Lattice constant c, by material and method

K2BaMnV2O8 (P-3m1)
- calculated, DFT-HSE06: 7.372 Å
- calculated, DFT-r2SCAN: 7.353 Å
- experiment: 7.386 Å (293 K, diffraction)

ZrRhSn (P-62c)
- calculated, DFT-r2SCAN: 7.296 Å
- experiment: 7.218 Å (X-ray diffraction)

V4CP2 (P-62m)
- calculated, DFT-PBE: 3.158 Å
- experiment: 3.166 Å (X-ray diffraction)

CaMg2As2 (P-3m1)
- calculated, DFT-PBEsol: 7.041 Å
- calculated, DFT-PBE: 7.146 Å
- calculated, DFT-r2SCAN: 7.122 Å
- experiment: 7.13 Å (Al2CaSi2 type, X-ray diffraction)

LaPt2B (P6222)
- calculated, DFT-PBE: 8.015 Å
- experiment: 7.898 Å (diffraction)

GdTlS2 (R-3m)
- calculated, DFT-PBEsol: 22.05 Å
- experiment: 22.4 Å (diffraction)
- experiment: 22.34 Å (alpha-NaFeO2 type)

Yb4As2O (I4/mmm)
- calculated, DFT-HSE06: 15.2 Å
- experiment: 15.44 Å

Ba2CuWO6 (I4/m)
- calculated, DFT-PBEsol: 8.676 Å
- calculated, DFT-PBE: 8.923 Å
- experiment: 8.629 Å (powder XRD)
- experiment: 8.636 Å (diffraction)

TiS (P-6m2)
- calculated, DFT-r2SCAN: 3.212 Å
- calculated, DFT (LDA): 3.164 Å
- calculated, DFT-PBE: 3.22 Å
- calculated, DFT-PBEsol: 3.186 Å
- experiment: 3.21 Å (powder)

Tl2MnGeTe4 (I-42m)
- calculated, DFT-PBEsol: 6.776 Å
- calculated, DFT-HSE06: 7.029 Å
- experiment: 6.963 Å (175 K, diffraction)

CsAuF6 (R-3)
- calculated, DFT-r2SCAN: 7.973 Å
- calculated, DFT-HSE06: 8.195 Å
- experiment: 8 Å (powder XRD)

Gd2CoAl4Ge2 (I4/mmm)
- calculated, DFT-PBEsol: 19.44 Å
- experiment: 19.543 Å (295 K, powder X-ray diffraction)